Q: What does PBEsol give for Sc₂In₂Al₃N₇ [Cm] (uniaxial [010] strain of -1.6%)?
A: The average volume per atom is 10.4 Å3/atom.

Q: What does BLYP give for YHf₂NbO₈ [I-4m2] (remark: doubtful: it includes the strain energy of another functional's geometry)?
A: The ΔHf is -3.18 eV per atom.

Q: What does rVV10 give for C₂₆H₈I₂F₁₄N₂O₄ [P-1]?
A: The calculated smallest direct gap is 1.645 eV.

Task: estimate the r2SCAN result for Ni₄Sn₃Sb [Pmm2].
Answer: a-axis length 3.946 Å, b lattice parameter 5.044 Å, unit-cell edge length c 6.840 Å, density ρ 8.692 g/cc and mean NN distance 2.553 Å

Q: What does r2SCAN give for Hg₃CdS₂Se₂ [Cmm2] (same cell size and shape as Hg₃ZnS₂Se₂)?
A: The mean NN distance is 2.535 Å and the average of the 4 shortest interatomic distances from the Cd site is 2.552 Å.

Q: What does GW (G0W0 from HSE06) give for SiC₂N₄ [Pn-3m] ((111) biaxial strain, ε∥ = +3.6%, ε⊥ = 0) (remark: doubtful: the step to a band edge, which was taken from another method's bands, may not hold here)?
A: The calculated smallest direct gap is 6.856 eV.

Q: What does MACE-MPA-0 (machine-learned potential) give for Mg₂PbGeO₄ [Cm] (remark: doubtful: it relaxed to a cell whose proportions differ from the given one's by over 8%)?
A: The ΔHf is -1.78 eV per atom.

Q: What does HSE12s give for C₆H₈N₂O₂ [P2₁/c] (P = 2 GPa)?
A: The calculated E_gap is 3.11 eV.

Q: What does r2SCAN+rVV10 give for alpha-GeSe [Pnma]?
A: The a-axis length is 11.00 Å, the b lattice parameter is 3.804 Å, the unit-cell edge length c is 4.533 Å, the density ρ is 5.308 g/cc, the mean NN distance is 2.557 Å and the smallest first-neighbour distance of selenium is 2.557 Å.
In experiments on it, a = 10.833, b = 3.836, c = 4.395 Å (orthorhombic alpha-GeSe, single crystal, 250.7 K, Pnma setting, single-crystal XRD, on the paper's own axes) and the density is 5.6 g/cm³.

Task: estimate the OFR2 result for Hf₆CoSe₂ [P-62m].
Answer: average volume per atom 18.2 Å3/atom

Q: What does SevenNet-l3i5+D3(BJ) (machine-learned potential) give for Rb3NbO4 [I-42m]?
A: The ΔHf is -2.14 eV per atom.

Task: estimate the PET-OMAD-S (machine-learned potential) result for SrNa2S2 [I4/mmm] (on the lattice of SrAg2S2).
Answer: VRH shear modulus G 18.52 GPa, modulus of elasticity (Hill average) 50.34 GPa, C11 103.7 GPa, C12 28.23 GPa, C13 37.48 GPa and C33 126.0 GPa

Q: What does LDA give for CdSnSe [R3m] (remark: doubtful: it includes the strain energy of another functional's geometry)?
A: The ΔHf is 0.12 eV per atom.

Task: estimate the r2SCAN result for NbNi₂Al [P4/mmm] (same cell size and shape as NbPd₂Al).
Answer: K0 87 GPa

Task: estimate the PBEsol result for Y2Hf3ScRh6 [I4mm].
Answer: N(E) within ~0.4 eV of EF 0.700 states/eV per atom

Q: What does r2SCAN give for MgCd₂Cu₂O₅ [Cm] (remark: not the ground state)?
A: The highest spin moment of any atom is 0.657 μB.

Q: What does LDA+SOC give for TaGe2 [P6222]?
A: The N(E) within ~0.2 eV of EF is 0.370 states/eV per atom.

Task: estimate the LDA result for Ni₃Cu₅ [P4mm] (uniaxial [110] strain of +2%).
Answer: N(E) within ~0.2 eV of EF 0.944 states/eV per atom

Task: estimate the PET-MAD-S 1.6 (machine-learned potential) result for Nb4GaC3 [P63/mmc] (+1.6% biaxial strain in the (0001) plane, other dimensions held).
Answer: strain energy 8.972 meV per atom and mean biaxial stress (tension positive) 6.835 GPa

Task: estimate the r2SCAN+rVV10 result for ScCo₂Ga₄ [R-3m].
Answer: N(E) within ~0.2 eV of EF 0.528 states/eV per atom

Q: What does PBEsol give for In₃AsSb₂ [P-3m1] (P3m1 configuration, 17% heteroatomic pairs) (remark: doubtful: a label or description may not fit the structure that was computed)?
A: The average volume per atom is 25.8 Å3/atom.

Task: estimate the BEEF-vdW result for Ti₅NbCo₆ [Immm].
Answer: N(E) within ~0.4 eV of EF 0.997 states/eV per atom

Q: What does PBEsol give for double perovskite Sr2AlTaO6 [Fm-3m] (+0.5% biaxial strain in the (110) plane)?
A: The effective mass of electrons is 0.79 m_0.

Task: estimate the HSE06 result for CsScS2 [P63/mmc] (at 1 GPa).
Answer: a-axis length 3.852 Å, unit-cell edge length c 15.75 Å, density ρ 3.972 g/cc, mean NN distance 2.809 Å, smallest first-neighbour distance of cesium 3.391 Å and longest Cs–X distance (X = first-shell neighbor) 3.391 Å

Q: What does TM give for Zr₆GeBi₂ [P-62m] (P-62m configuration, 50% heteroatomic pairs)?
A: The N(E) within ~0.4 eV of EF is 0.664 states/eV per atom.

Task: estimate the DSH result for ZrSe₂O₆ [P-3m1] (+3% equibiaxial strain in (0001)).
Answer: calculated E_gap 6.47 eV

Q: What does rev-vdW-DF2 give for Hf₂MoSe₆ [C2/m]?
A: The average volume per atom is 23.6 Å3/atom.

Q: What does r2SCAN give for TiCuAl [Imma]?
A: The a-axis length is 4.949 Å, the b lattice parameter is 5.079 Å, the unit-cell edge length c is 6.909 Å, the density ρ is 5.293 g/cc and the mean NN distance is 2.607 Å.

Task: estimate the r2SCAN+rVV10 result for B₂PAs [I-42d] (uniaxial [001] strain of -0.8%).
Answer: effective mass of electrons 0.29 m_0

Q: What does PBEsol give for CeCuIn₂ [Cmcm] (same cell size and shape as CePdIn₂)?
A: The mean NN distance is 2.815 Å and the average of the 9 shortest interatomic distances from the Cu site is 2.919 Å.

Task: estimate the r2SCAN result for monoclinic Cu2SiS3 [Cc] (-1.5% biaxial strain in the (001) plane).
Answer: hole conductivity effective mass (directional harmonic mean) 0.676 m_0, strain energy 4.480 meV per atom and mean biaxial stress (tension positive) -2.791 GPa

Task: estimate the r2SCAN+rVV10 result for MgMnCoPt [F-43m] (on the lattice of MgMnRhPt).
Answer: N(E) within ~0.2 eV of EF 0.792 states/eV per atom, Fermi velocity averaged over the Fermi surface 2.956 10⁵ m/s, spin polarization near EF -57.98 % and highest spin moment of any atom 3.833 μB